{"formula": "NbZrN", "sg": "P4/nmm", "case": "in the unit cell of NbMoN", "xc": "r2SCAN", "density of states within about 0.2 eV of the Fermi energy [states/eV per atom]": 0.665, "isotropically averaged Drude plasma energy [eV]": 5.288, "ω_p (basal plane) [eV]": 5.918, "orientationally averaged ρλ figure of merit [10⁻¹⁶ Ω m²]": 8.079, "(ρλ)_ab [10⁻¹⁶ Ω m²]": 6.732, "ρλ figure of merit for c-axis transport [10⁻¹⁶ Ω m²]": 13.46}
{"formula": "NbPtGa", "sg": "F-43m", "xc": "r2SCAN", "polycrystalline shear modulus in the Voigt-Reuss-Hill approximation [GPa]": 73.90, "VRH-averaged elastic modulus E [GPa]": 195.3, "elastic stiffness constant C11 [GPa]": 250.2, "elastic stiffness constant C12 [GPa]": 148.0, "elastic stiffness constant C44 [GPa]": 94.60}
{"formula": "ramsdellite TiO2", "sg": "Pnma", "case": "+1.2% isotropic strain within the (100) plane", "xc": "DD-RSH-CAM", "theoretical energy band gap [eV]": 5.19, "measured": "unstrained TiO2 (anatase, I41/amd): band gap 3.2 eV"}
{"formula": "ZrS2", "sg": "P63mc", "case": "-3% isotropic strain within the (0001) plane", "xc": "r2SCAN+D3(BJ)", "remark": "without LO-TO splitting", "highest phonon wavenumber at q = 0 (without LO–TO splitting) [cm^-1]": 378, "measured": "unstrained ZrS2 (P-3m1): highest zone-centre phonon 335 cm⁻¹ (Raman at room temperature)"}
{"formula": "Hf4AuGeC2", "sg": "P-6m2", "xc": "PET-OMAD-S (machine-learned potential)", "lowest zone-centre optic mode frequency (negative when imaginary) [cm^-1]": 46.27}
{"formula": "Mg2SnGeAs3P", "sg": "P1", "xc": "HSE06", "theoretical energy band gap [eV]": 1.62}
{"formula": "ScPdCuGe2", "sg": "I-4m2", "case": "-3.6% isotropic strain within the (001) plane", "xc": "r2SCAN+D3(BJ)-ATM", "mean atomic volume [Å³/atom]": 15.6}
{"formula": "Sn2CGe", "sg": "P63mc", "xc": "LDA", "remark": "without LO-TO splitting", "highest phonon wavenumber at q = 0 (without LO–TO splitting) [cm^-1]": 550}